DFT results

Task: estimate the hybrid DFT (HSE06) result for PbSiP$_2$ (R3m) (-1.6% (0001) biaxial strain).
Answer: theoretical direct gap E$_g$,dir 1.744 eV

Task: estimate the DFT (r2SCAN) result for Al$_3$Ga$_4$Sb$_7$ (R3m).
Answer: E$_f$ -0.2 eV atom⁻¹

Q: What does DFT-PBE give for Bi$_3$Lu$_4$P (Pm$\bar{3}$m) (remark: doubtful)?
A: The speed of sound (longitudinal, polycrystalline) is 3.208 km s⁻¹, the v$_t$ (polycrystal) is 1.787 km s⁻¹ and the Debye temperature Θ$_D$ from the average sound velocity is 195.2 K.

Q: What does PW91 give for Al$_3$LaC$_3$ (P6$_3$/mmc)?
A: The electronic DOS in a window of about ±0.4 eV centered on the Fermi energy is 0.166 states/eV per atom.

Q: What does DFT-PBEsol give for SiGe (P63/mmc)?
A: The electronic DOS in a window of about ±0.2 eV centered on the Fermi energy is 0.364 states/eV per atom, the isotropic shear modulus μ (Hill approximation) is 27.72 GPa, the Young's modulus E in the Hill approximation is 74.75 GPa and the relative energy vs. the Imm2 polymorph is 253.3 meV per atom.

Q: What does DFT (r2SCAN) give for AlInGaN$_3$ (Imm2)?
A: The volume is 10 Å3/atom.

Q: What does GW (G0W0@PBE) give for ordered InSe$_{0.5}$S$_{0.5}$ (R3m) (uniaxial strain ε = +1.5% along [0001])?
A: The theoretical direct gap E$_g$,dir is 1.282 eV.

Measurements on ZnSiO3 (C2/c) find a volume of 11.05 Å³/atom (diffraction).
Task: estimate the PW91 result for ZnSiO3 (C2/m).
Answer: volume 10 Å3/atom

As measured, Ru (P63/mmc) has a Young's modulus of 414 GPa (annealed). As measured, Ru (hcp, P63/mmc) has a shear modulus of 173 GPa (298 K, annealed).
Q: What does DFT-PBE give for fcc ruthenium?
A: The electronic DOS in a window of about ±0.2 eV centered on the Fermi energy is 1.111 states/eV per atom, the Fermi velocity averaged over the Fermi surface is 6.720 10⁵ m/s, the isotropic shear modulus μ (Hill approximation) is 184.4 GPa, the Young's modulus E in the Hill approximation is 461.9 GPa, the single-crystal elastic constant C11 is 474.8 GPa and the single-crystal elastic constant C12 is 229.3 GPa.

Q: What does DFT-PBEsol give for ZrCdH$_6$ (R$\bar{3}$m)?
A: The electronic DOS in a window of about ±0.2 eV centered on the Fermi energy is 0.190 states/eV per atom.

Q: What does DFT-PBEsol give for AuPdSn2 (P-31m) (remark: doubtful)?
A: The electronic DOS in a window of about ±0.4 eV centered on the Fermi energy is 0.364 states/eV per atom.

Q: What does PBEsol+D3(BJ) give for AlCuSSe (R3m) (-2.25% (11$\bar{2}$0) biaxial strain)?
A: The theoretical band gap is 0.0 eV.

Task: estimate the rVV10 result for NbWTe4 (P-6m2).
Answer: E$_f$ -0.2 eV atom⁻¹

Q: What does DFT-PBEsol give for Bi$_2$LaLi$_3$ (P$\bar{3}$m1) (-1% (0001) biaxial strain) (remark: without LO-TO splitting)?
A: The highest optical phonon frequency at Γ is 371 cm^-1.

Task: estimate the DFT-PBE result for VLi$_2$O$_3$ (Cc) (ferromagnetic).
Answer: total magnetic moment per atom 0.2 μB per atom

Q: What does DFT-PBEsol give for wurtzite AlSb (P63mc) (+1.5% biaxial strain in the (0001) plane)?
A: The wavenumber of the lowest-lying optical phonon at the Brillouin zone centre (negative if imaginary) is 44.45 cm^-1.

Task: estimate the DFT (LDA) result for CoRuMoNb (Pmmm) (-1.2% (001) biaxial strain).
Answer: electronic DOS in a window of about ±0.2 eV centered on the Fermi energy 1.053 states/eV per atom and Fermi velocity averaged over the Fermi surface 4.401 10⁵ m/s

As measured, unstrained HgK (P-1) has a band gap of 0 eV (a metal, no gap).
Task: estimate the DFT (r2SCAN) result for HgK (P$\bar{1}$) (+3% (001) biaxial strain).
Answer: theoretical band gap 0.0 eV

Q: What does DFT-PBEsol give for ordered In$_{0.5}$Ga$_{0.5}$P$_{0.5}$As$_{0.5}$ (Pmm2)?
A: The wavenumber of the lowest-lying optical phonon at the Brillouin zone centre (negative if imaginary) is 67.71 cm^-1.

Q: What does SevenNet-l3i5 (machine-learned potential) give for ordered VS$_{1.75}$Se$_{0.25}$ (R3m)?
A: The isotropic shear modulus μ (Hill approximation) is 10.02 GPa, the Young's modulus E in the Hill approximation is 27.36 GPa, the single-crystal elastic constant C11 is 54.69 GPa, the single-crystal elastic constant C12 is 31.36 GPa, the single-crystal elastic constant C13 is 19.29 GPa and the single-crystal elastic constant C33 is 54.64 GPa.

Q: What does optB86b-vdW give for AlCu$_2$Ni (P2/m)?
A: The electronic DOS in a window of about ±0.2 eV centered on the Fermi energy is 0.440 states/eV per atom and the Fermi velocity averaged over the Fermi surface is 5.443 10⁵ m/s.

In experiments on CoFe2O4 (Fd-3m), the saturation moment per atom is 0.529 μB (spinel, 0 K).
Task: estimate the DFT-PBEsol result for spinel cobalt ferrite (remark: doubtful: the run may have ended in a false, metastable or unconverged electronic or spin state).
Answer: total magnetic moment per atom 0.7 μB per atom

Q: What does PBE+D3(BJ) give for Sn$_2$PbCaO$_6$ (Pmm2) (remark: doubtful)?
A: The orientationally averaged effective hole mass (harmonic average) is 2.026 mₑ.

Q: What does DFT (r2SCAN) give for BiAs$_3$Se$_2$Te$_4$ (Imm2) (in the unit cell of BiP$_3$Se$_2$Te$_4$)?
A: The theoretical band gap is 0.0 eV.